Calculated properties

formula & symmetry & system & measured & method & remark & result \\
\hline
Cu2V2O7 & P-1 & - & - & r2SCAN+U, by a search for non-collinear orders & - & M_tot (noncollinear) 0.00 μB per formula unit \\
MnGa3O6 & Ibca & - & - & r2SCAN+U & - & net magnetic moment μ 0.00 μ_B/atom \\
Fe9Cs6O16 & R32 & - & - & r2SCAN+U & - & mean atomic volume 18.0 Å3/atom \\
CrMo3 (001) surface & P4/nmm & - & - & r²SCAN & - & γ_surf 2.40 J/m^2 \\
Ga2GeO5 & Pnma & - & - & r²SCAN & - & mean atomic volume 11.9 Å3/atom \\
Rh3Ru4Co & P-6m2 & - & - & r²SCAN & - & largest atomic magnetic moment 1.94 μ_B; magnetisation μ0M 0.00 T; abs((N_↑ − N_↓)/(N_↑ + N_↓)) at EF 0.00 %; energy of the lowest non-ferromagnetic order relative to the ferromagnetic state -17 meV per magnetic atom \\
InCd2AgS4 & Cmmm & - & - & r2SCAN+rVV10 & - & net magnetic moment μ 0.00 μ_B/atom \\
SnGeSiS6 & P-1 & - & - & r2SCAN+rVV10 & - & D_calc 3.32 g/cm³; ΔE vs. competing phases 79 meV atom⁻¹; cohesive energy 3.90 eV atom⁻¹ \\
Au3CuCs4Ge4S16 (101) surface & Cmmm & - & - & r²SCAN & - & γ_surf 0.27 J/m^2 \\
TbAg8K5F32 & P422 & start: r²SCAN & - & derived from DFT (r2SCAN) & 4f levels left out & energy gap Eg of the r²SCAN calculation used as input to G₀W₀ 2.17 eV \\
OsBa2C2 & Cmcm & - & - & r²SCAN & - & net magnetic moment μ 0.00 μ_B/atom \\
Hf3GaN5 & I-4m2 & - & - & r²SCAN & the magnetic order is undecided & largest atomic magnetic moment 0.12 μ_B; magnetisation μ0M 0.03 T; abs((N_↑ − N_↓)/(N_↑ + N_↓)) at EF 68 % \\
Zr4N5 & Cmcm & - & - & r²SCAN & - & D_calc 6.53 g/cm³; cohesive energy 7.04 eV atom⁻¹; total DOS at the Fermi energy 0.109 per eV per atom \\
NbAlInTe5 & P21/c & - & - & r2SCAN+rVV10 & - & net magnetic moment μ 0.00 μ_B/atom \\
RhCa2Si & P4/nmm & - & - & r²SCAN & - & mean atomic volume 31.3 Å3/atom \\
CaMgRh2O5 & C2/m & - & - & r²SCAN & - & D_calc 5.59 g/cm³; ΔE vs. competing phases 97 meV atom⁻¹; cohesive energy 5.07 eV atom⁻¹ \\
WC & I41md & - & WC (hexagonal, P-6m2): formation enthalpy = -9.1 kcal/mol & r²SCAN & - & heat of formation -0.16 eV atom⁻¹ \\
Fe8Nb3Zr (100) surface & I-42d & - & - & r²SCAN & - & γ_surf 2.68 J/m^2 \\
BiRuO4 & C2 & - & - & HSE & - & calculated band gap Eg 1.90 eV \\
Zr3O & P63/mcm & - & Zr3O (R-3c): volume = 17.83 Å³/atom (diffraction) & r²SCAN & - & mean atomic volume 18.3 Å3/atom \\
Sc2O2Te (10-10) surface & P63/mmc & - & - & r2SCAN+rVV10 & - & ionisation energy 4.26 eV \\
Sc2FeCuO5 & P-6m2 & - & - & r2SCAN+U & the magnetic order is undecided & largest atomic magnetic moment 3.84 μ_B; magnetisation μ0M 0.18 T; energy of the lowest non-ferromagnetic order relative to the ferromagnetic state -232 meV per magnetic atom \\
FeBiO3 & Cc & - & FeBiO3 (R3c): density = 8.37 g/cm³ & r²SCAN & - & D_calc 7.09 g/cm³; cohesive energy 4.48 eV atom⁻¹ \\
Pt3TiSb5 & P21 & - & - & r2SCAN+rVV10 & - & mean atomic volume 21.8 Å3/atom \\